[DFT-PBE] Ti3NbNi2Al6 in P2/m: volume = 15.0 Å³ per atom
[DFT-PBE] MnCoSn₂ in P2/m: net magnetic moment = 0.68 μB per atom
[MACE-MPA-0 (machine-learned potential)] HfMn3Fe3SiGe5 in P2, -1.6% biaxial strain in the (100) plane: volume = 13.4 Å³ per atom
[DFT-PBE] 8H-ZnS in P6₃mc: hole mass (harmonic mean over directions) = 0.404 m_e [experimental value: ZnS (phase not stated): hole mass = 0.58 m_e (300 K, zincblende and wurtzite not distinguished)]
[DFT (LDA)] NiSc in Pm-3m: volume = 14.6 Å³ per atom [experimental value: volume = 15.94 Å³/atom (diffraction)]
[SCAN] RuMo in R-3m: density of states within about 0.2 eV of the Fermi level = 0.950 states/eV per atom
[DFT-PBE] hexagonal CsMgCl3 in P63/mmc, -0.5% biaxial strain in the (0001) plane: lattice constant a = 7.410 Å, lattice constant c = 6.263 Å, density = 2.939 g/cm³, mean distance to the nearest neighbour = 2.756 Å, shortest distance from Cs to its first shell of neighbours = 3.709 Å, longest distance from Cs to its first shell of neighbours = 3.889 Å [experimental value: unstrained CsMgCl3 (P63/mmc): a = 7.269, c = 6.187 Å; unstrained CsMgCl3 (hexagonal, CsNiCl3 type, P63/mmc): density = 3.09 g/cm³ (single crystal, X-ray density)]
[r2SCAN+rVV10] AgIn in P6̄m2, under biaxial strain of +4.5% in the (0001) plane (remark: doubtful): energy relative to the unstrained cell = 22.18 meV/atom
[r2SCAN+rVV10] Ta3CB2 in Amm2: density of states within about 0.4 eV of the Fermi level = 0.361 states/eV per atom
[AM05] Sn₂GeSe₃ in P3̄m1: formation energy = -0.41 eV per atom
[DFT-PBE] Sb2CuSn in Fm-3m (remark: doubtful): density of states within about 0.2 eV of the Fermi level = 0.461 states/eV per atom
[MACE-MPA-0 (machine-learned potential)] Ti₄CN₃ in C2/m: shear modulus (Hill average) = 192.9 GPa, Young's modulus (Hill average) = 467.8 GPa
[DFT-PBE] ordered Mg₀.₅Zn₀.₅O in P3m1, under biaxial strain of +3% in the (0001) plane: energy relative to the unstrained cell = 11.46 meV/atom, mean in-plane stress, positive in tension = 4.957 GPa
[rev-vdW-DF2] Ti2FeAlO6 in Pmm2: density = 4.076 g/cm³, mean distance to the nearest neighbour = 1.850 Å, lattice constant a = 3.428 Å, lattice constant b = 6.816 Å, lattice constant c = 4.787 Å, mean distance from the Ti site to its 4 nearest neighbours = 1.997 Å
[MACE-MPA-0 (machine-learned potential)] LiInCl2 in R-3m, at 9 GPa: volume = 18.7 Å³ per atom
[DFT-r2SCAN] Sb in Pm-3m, at 4.5 GPa (remark: doubtful: the k-mesh, or the interpolation on it, may be too coarse): change in volume = -7.129 %